{"formula": "zinc-blende GaP", "sg": "F-43m", "case": "+1.6% biaxial strain in the (001) plane", "xc": "r²SCAN", "hole effective mass (harmonic mean over directions) [m_e]": 0.216, "E_strained − E_unstrained [meV/atom]": 4.763, "average in-plane normal stress (+ tensile, − compressive) [GPa]": 2.319, "expt.": "unstrained GaP (F-43m): hole mass 0.5 m_e (298 K)"}
{"formula": "strontiofluorite (SrF2)", "case": "-2.4% (001) biaxial strain", "xc": "LDA", "minimum optical phonon frequency ω_min at the Γ point (imaginary modes negative) [cm^-1]": 259.9}
{"formula": "cubic Laves phase Ni2Y", "xc": "GGA-PBEsol", "electron-phonon resistivity at 300 K [μΩ cm]": 21.6, "expt.": "Ni2Y (F-43m): resistivity 123.2 μΩ cm (polycrystal, 300 K)"}
{"formula": "GaBP2", "sg": "R3m", "xc": "GGA-PBEsol", "hole effective mass (harmonic mean over directions) [m_e]": 0.260, "shear modulus (VRH average) [GPa]": 80.71, "Hill-averaged Young's modulus [GPa]": 195.0, "elastic tensor component C11 [GPa]": 212.3, "elastic tensor component C12 [GPa]": 51.40}
{"formula": "cubic Ag", "sg": "Fm-3m, No. 225", "case": "+1.5% (001) biaxial strain", "xc": "r²SCAN", "basal-plane ρλ [10⁻¹⁶ Ω m²]": 8.486, "ρλ along the c-axis [10⁻¹⁶ Ω m²]": 8.565}
{"formula": "cubic Ir3Nb", "sg": "Pm-3m, No. 221", "xc": "PET-OMAD-S (machine-learned potential)", "volume [Å³/atom]": 14.6, "expt.": "volume 14.72 Å³/atom (diffraction)"}
{"formula": "GaAlN2", "sg": "P4/nmm", "xc": "GGA-PBEsol", "mass density [g cm⁻³]": 5.835, "nearest-neighbor distance averaged over all atoms [Å]": 2.033, "a [Å]": 2.925, "unit-cell edge length c [Å]": 8.300, "average of the 6 shortest interatomic distances from the Ga site [Å]": 2.086}
{"formula": "SrI2", "sg": "Fm-3m", "xc": "GGA-PBE", "theoretical bandgap [eV]": 3.07}